Calculated properties

* orthorhombic Ho₂Al (Pnma, #62): r²SCAN shear modulus 33 GPa, elastic modulus (E) 83 GPa
* monoclinic HfO2 (P21/c): r²SCAN (remark: without LO-TO splitting) top zone-centre optical mode 770 cm⁻¹; vs measured: highest zone-centre phonon = 773 cm⁻¹ (Raman scattering)
* orthorhombic Pr₂ZnGe₄ (Pnma, #62): r²SCAN volume per atom 21.9 Å³/atom
* triclinic CoOs₂P₆ (P1̄, #2): r²SCAN magnetization M 0.00 Bohr magnetons per atom
* tetragonal Cu₂Be₉SnTe₁₂ (P4̄2m, #111): r²SCAN magnetization M 0.00 Bohr magnetons per atom
* B3 MgTe (331): r²SCAN (remark: may be polar) surface energy 0.56 J/m^2
* tetragonal TiNbRu₄Ga₂ (P4/mmm, #123): PBEsol volume per atom 14.0 Å³/atom
* CsCl-type CeAl: r²SCAN formation energy -0.35 eV per atom; vs measured: CeAl (Cmcm): formation enthalpy = -92 kJ/mol (give or take 0.031, at 300 K, by direct isoperibol calorimetry)
* tetragonal Li₃Pt₂In₃ (P4̄m2, #115): r²SCAN, from the Fermi surface average plasma frequency ω_p 6.48 eV
* TlNi2O4 (Fd-3m): r²SCAN volume per atom 11.4 Å³/atom
* tetragonal AuO (I4₁/a, #88): r²SCAN density 12.39 g cm⁻³, atomization energy per atom 3.21 eV per atom
* hexagonal PaRhSn (P6̄2m, #189): r²SCAN B_0 129 GPa
* trigonal InSnAsSe (P3m1, #156): r²SCAN+rVV10 with independent particles and HSE06's gap polarization-dependent absorption edge shift 0.74 eV, IPA optical dielectric constant 12.55, maximum theoretical power conversion efficiency (PCE) of a solar absorber layer 500 nm thick 11.7 %, optical absorption coefficient α at 589 nm 27.41 per μm
* CuTiO3 (C2/m): a learned potential, harmonic, on a structure that the potential relaxed and DFT didn't frequency of the softest zone-centre optic mode with a machine-learning interatomic potential (negative when imaginary) 129 cm⁻¹, highest zone-centre mode wavenumber from an ML force field neglecting LO/TO splitting 764 cm⁻¹, lowest phonon frequency at cell-doubling wavevectors from a machine-learning potential (negative if imaginary) 54 cm⁻¹, largest imaginary phonon frequency from a machine-learning potential (given as negative, 0 if none) 0 cm⁻¹, maximum phonon frequency (machine-learning potential) 872 cm⁻¹, mean phonon frequency ⟨ω⟩ (MLIP) 375 cm⁻¹
* Tl3GeTe3 (R-3): HSE06 computed band-gap energy 1.32 eV
* triclinic W₂Si₃O₁₂ (P1, #1): an optimally tuned hybrid with spin-orbit coupling computed band-gap energy 4.07 eV
* MgZn2N2 (P-3m1): derived from AMSET without the carriers' screening of phonons (r²SCAN's bands fitted to HSE06's, with spin-orbit coupling), and from the phonons' Boltzmann equation (r²SCAN) dimensionless figure of merit at 600 K, optimised over electron concentration, with the phonon thermal conductivity scaled from 300 K 0.090
* tetragonal Ba₂WO₅ (I4cm, #108): r²SCAN formation energy -2.86 eV per atom
* cubic Ca₃Be₃Te₂O₁₂ (Ia3̄d, #230): r²SCAN electron effective mass for density of states calculations 0.72 mₑ, DOS effective mass m_d* for holes 5.71 mₑ, minimum energy separation to the next conduction band for states near the CBM 0.33 eV, electron effective mass in the lightest direction 0.77 mₑ, largest principal value of the conduction-band effective mass tensor 0.77 mₑ, abs(E_c↑ − E_c↓) 0.00 eV
* orthorhombic TlAlO₃ (Pnma, #62), temperature: 300, bands: hse06, carriers: electrons, doping: 19: AMSET (r²SCAN's bands fitted to HSE06's, with spin-orbit coupling) n-type carrier mobility at room temperature computed with AMSET 184 cm²/(V s), electron drift mobility along the second-best axis at room temperature from AMSET 186 cm²/(V s), POP share of the total electron scattering rate at room temperature (pure crystal) 99 %, polar optical phonon scattering rate of electrons in the pure crystal at room temperature 34.5 per ps, μ_e (n = 10¹⁹ cm⁻³, 300 K, AMSET) 175 cm²/(V s), electrical conductivity σ calculated with AMSET for 10¹⁹ cm⁻³ electron doping at room temperature 280 S/cm
* tetragonal Nb₂CoB₂ (P4/mbm, #127): r²SCAN formation energy -0.66 eV per atom
* MgIn2SiP4 (I-42m): r²SCAN+rVV10 B_0 75 GPa
* tetragonal TcAlGe (I4mm, #107): r²SCAN shear modulus 150 GPa, elastic modulus (E) 356 GPa
* rhombohedral CaIn₂N₂ (R3̄m, #166): r²SCAN volume per atom 16.3 Å³/atom